According to rVV10, Br4Cl2HfZr (C2/m) (remark: doubtful: it includes the strain energy of another functional's geometry) has a heat of formation of -1.72 eV atom⁻¹. According to revTPSS, OS3Yb4 (Pm-3m) has a heat of formation of -2.42 eV atom⁻¹. At the PBE+D3(BJ) level, an ultrathin sheet of SSeTa (P63mc) (1 ML) shows a heat of formation of -0.89 eV atom⁻¹. According to AM05, CdMgSe2 (P3m1) (remark: doubtful: it includes the strain energy of another functional's geometry) has a heat of formation of -0.91 eV atom⁻¹. According to r²SCAN, HfN4Zr3 (Cmmm) (remark: doubtful: it includes the strain energy of another functional's geometry) has a heat of formation of -1.99 eV atom⁻¹. According to PW91, w-aluminum nitride (remark: doubtful: it includes the strain energy of another functional's geometry) has a heat of formation of -1.46 eV atom⁻¹. Experiment gives it a formation enthalpy of -318 kJ/mol (298 K, Kubaschewski thermochemical tables). At the RPBE level, MoW (Cmmm) (remark: doubtful: it includes the strain energy of another functional's geometry) shows a heat of formation of 0.02 eV atom⁻¹. According to LDA, Mo3NaS3 (P63/m) (remark: doubtful: it includes the strain energy of another functional's geometry) has a heat of formation of -0.81 eV atom⁻¹. At the LDA level, AlCu (R-3m) (remark: doubtful: it includes the strain energy of another functional's geometry) shows a heat of formation of -0.09 eV atom⁻¹. Measurements on AlCu (C2/m) find a formation enthalpy of -9.8 kcal/mol (298 K). At the PET-OMat-S (machine-learned potential) level, an ultrathin sheet of MoNbS4 (C2/m) (1 ML) (remark: doubtful: it includes the strain energy of another functional's geometry) shows a heat of formation of -0.95 eV atom⁻¹. At the SevenNet-l3i5 (machine-learned potential) level, an ultrathin sheet of tetragonal iron telluride (1 ML) (remark: doubtful: it includes the strain energy of another functional's geometry) shows a heat of formation of -0.08 eV atom⁻¹. According to GGA-PBE, TiSnSi2O8 (Pm) has a heat of formation of -2.33 eV atom⁻¹. According to r²SCAN, Br7ClLi6V (I4mm) has a heat of formation of -1.79 eV atom⁻¹. According to GGA-PBEsol, Ge4Pd5Pt3Si4 (Pm) has a heat of formation of -0.60 eV atom⁻¹. At the optB86b-vdW level, C5Ge3Pb2Si4Sn2 (Pm) (remark: doubtful: it includes the strain energy of another functional's geometry) shows a heat of formation of 0.59 eV atom⁻¹. At the GGA-PBE level, WPdSi (Pnma) shows a heat of formation of -0.19 eV atom⁻¹. At the GGA-PBEsol level, O6Si2Ti (C2) shows a heat of formation of -2.93 eV atom⁻¹. According to GGA-PBEsol, AlGaSb2 (R3m) has a heat of formation of -0.11 eV atom⁻¹. According to PBE+D3(BJ), KAgTe (P4/nmm) (remark: doubtful: it includes the strain energy of another functional's geometry) has a heat of formation of -0.63 eV atom⁻¹. According to GGA-PBEsol, AlBiGaO6Sc (R3) has a heat of formation of -2.39 eV atom⁻¹. At the r²SCAN level, AgAu2Sn (Cmcm) (remark: doubtful: it includes the strain energy of another functional's geometry) shows a heat of formation of -0.04 eV atom⁻¹. According to revPBE+D3(BJ), GeO4Sn (C2) (remark: doubtful: it includes the strain energy of another functional's geometry) has a heat of formation of -1.38 eV atom⁻¹. According to r2SCAN+D3(BJ)-ATM, GeHfO8SiSn (Imm2) has a heat of formation of -2.50 eV atom⁻¹. At the LDA level, a sheet of CdSn3O4 (Amm2) (1 layer) shows a heat of formation of -1.23 eV atom⁻¹.